YNbO$_4$ (yttrium niobate) (No. 14)
functional: SevenNet-0+D3(BJ) (machine-learned potential)
mean atomic volume: 13.4 Å^3/atom
lab value: YNbO4 (C2/c): volume = 12.36 Å³/atom (diffraction)

Zn$_3$MgSi$_4$O$_{12}$ (No. 5)
functional: DFT-PBEsol
mean atomic volume: 14.0 Å^3/atom

wurtzite SiGe (P63mc)
functional: SevenNet-0 (machine-learned potential)
mean atomic volume: 22.1 Å^3/atom

orthorhombic lanthanum scandate
functional: r2SCAN+D3(BJ)
mean atomic volume: 13.2 Å^3/atom
lab value: volume = 13.31 Å³/atom (diffraction)

monoclinic YLiO$_2$
functional: DFT-PBEsol
mean atomic volume: 12.8 Å^3/atom
lab value: volume = 12.87 Å³/atom (diffraction)

TiNbGe$_2$ (No. 65)
functional: DFT-PBE
mean atomic volume: 16.6 Å^3/atom

ordered Mg$_{0.2}$Zn$_{0.8}$S (No. 82)
functional: MACE-MPA-0 (machine-learned potential)
mean atomic volume: 20.8 Å^3/atom

ordered ZnSe$_{0.25}$S$_{0.75}$ (No. 215)
functional: Stillinger-Weber (force field)
mean atomic volume: 20.8 Å^3/atom

AlZn$_2$Ni$_3$ (No. 123)
functional: DFT-PBE
mean atomic volume: 12.1 Å^3/atom

ordered PbS$_{0.5}$Se$_{0.5}$ (No. 166)
functional: DFT-PBEsol
mean atomic volume: 27.6 Å^3/atom

Al3P2As (Cm)
functional: DFT-PBE
mean atomic volume: 21.8 Å^3/atom

TiHfAs$_2$Br$_2$ (No. 6)
functional: PBE+D3(BJ)
mean atomic volume: 23.6 Å^3/atom

TiCrC2 (R-3m)
functional: DFT-PBEsol
mean atomic volume: 8.9 Å^3/atom

Zr$_3$HfP$_4$I$_4$ (No. 156)
functional: MACE-MPA-0+D3(BJ) (machine-learned potential)
mean atomic volume: 28.0 Å^3/atom

PtPd$_3$Ge$_4$ (No. 6)
functional: SevenNet-0 (machine-learned potential)
mean atomic volume: 16.7 Å^3/atom

AlInZnO$_4$ (No. 160)
functional: r2SCAN+D3(BJ)
mean atomic volume: 11.1 Å^3/atom

In$_4$Na$_3$KTe$_8$ (No. 89)
functional: DFT-PBEsol
mean atomic volume: 30.9 Å^3/atom

monoclinic PtSiSe2TeS (Cm)
functional: MACE-MPA-0+D3(BJ) (machine-learned potential)
mean atomic volume: 21.5 Å^3/atom

InSb (indium antimonide)
functional: DFT-r2SCAN
mean atomic volume: 35.2 Å^3/atom
lab value: volume = 33.98 Å³/atom (diffraction)

ordered In$_{0.5}$Ga$_{0.5}$S (No. 186)
functional: PBE+D3(BJ)
mean atomic volume: 23.7 Å^3/atom

PbFBr (No. 129)
functional: rev-vdW-DF2
mean atomic volume: 22.3 Å^3/atom
lab value: volume = 22.10 Å³/atom (diffraction)

SnAlMg$_6$ (No. 187)
functional: PET-MAD-S 1.6 (machine-learned potential)
mean atomic volume: 21.4 Å^3/atom

InGa2N3 (Cmc21)
functional: DFT-PBE
mean atomic volume: 13.1 Å^3/atom

BiSbTe$_3$ (No. 10)
functional: DFT (LDA)
mean atomic volume: 32.4 Å^3/atom

pyrite-type platinum diphosphide
functional: MACE-MPA-0 (machine-learned potential)
mean atomic volume: 15.9 Å^3/atom
lab value: volume = 15.40 Å³/atom (diffraction)

ordered In$_{0.625}$Ga$_{0.375}$Te (No. 5)
functional: DFT-r2SCAN
mean atomic volume: 32.0 Å^3/atom

Ni$_2$CoMgC (No. 123)
functional: PET-OMat-S (machine-learned potential)
mean atomic volume: 10.9 Å^3/atom

Ti2MoCo2Si3 (Cmcm)
functional: SevenNet-l3i5 (machine-learned potential)
mean atomic volume: 13.3 Å^3/atom

Fe$_8$WMo$_2$Ti (No. 156)
functional: DFT (LDA)
mean atomic volume: 11.4 Å^3/atom

beta-Ge3N4 (P63/m)
functional: SevenNet-0 (machine-learned potential)
mean atomic volume: 12.7 Å^3/atom

Ni$_4$Ti$_4$Si$_3$Ge (No. 6)
functional: DFT (LDA)
mean atomic volume: 12.6 Å^3/atom

Al$_2$Ga$_2$InSb$_5$ (No. 160)
functional: DFT-PBEsol
mean atomic volume: 30.1 Å^3/atom